DFT results

YTaC2 [R-3m] / r²SCAN / bulk modulus B0 221 GPa
Ti5Te4 [I4/m] / r2SCAN+rVV10 / bulk modulus B0 35 GPa
TbCu3Te3 [Pnnm] / r²SCAN / bulk modulus B0 58 GPa
In4As3S [I-42m] / r2SCAN+rVV10 / bulk modulus B0 53 GPa
CrCd4In7Sn4As16 [I-4] / r2SCAN+rVV10 / bulk modulus B0 59 GPa
Cu3AsS4 [P-43m] / r²SCAN / bulk modulus B0 81 GPa
Li5Cu2Si2 [P-3m1] / r²SCAN / bulk modulus B0 48 GPa
MnBe2Si [I-4m2] / r²SCAN / bulk modulus B0 151 GPa
Lu16Cu15CoO48 [P-1] / r2SCAN+U / bulk modulus B0 153 GPa
CuMnO2 [C2/m] / r2SCAN+U / bulk modulus B0 129 GPa; vs measured: bulk modulus = 116 GPa (monoclinic distorted delafossite, powder, synchrotron XRD in diamond anvil cell)
antiperovskite La3InN [Pm-3m] / r2SCAN+rVV10 / bulk modulus B0 71 GPa
δ-NiIn [Pm-3m] / r²SCAN / bulk modulus B0 137 GPa
BaSrMgSi2O7 [P21] / r²SCAN / bulk modulus B0 92 GPa
ZrCoGe [Pnma] / r²SCAN / bulk modulus B0 149 GPa
K2MnS2 [Ibam] / r2SCAN+rVV10 / bulk modulus B0 30 GPa
Ni3IrSi4 [P21/m] / r²SCAN / bulk modulus B0 192 GPa
In4Se3S2 [C2/m] / r2SCAN+rVV10 / bulk modulus B0 51 GPa
V2O3 [C2/c] / r2SCAN+U+rVV10 / bulk modulus B0 221 GPa; vs measured: V2O3 (R-3c): bulk modulus = 173.5 GPa
Zr6AlTe2 [P-62m] / GGA-PBEsol / bulk modulus B0 118 GPa
LiHfON [I41md] / r2SCAN+rVV10 / bulk modulus B0 164 GPa
ZrVC2 [R-3m] / r²SCAN / bulk modulus B0 265 GPa
Tl2HfF6 [P-3m1] / r²SCAN / bulk modulus B0 30 GPa
Sc2Ni15Cu2 [R-3m] / r²SCAN / bulk modulus B0 184 GPa
Ag3AsS4 [Pmn21] / r2SCAN+rVV10 / bulk modulus B0 49 GPa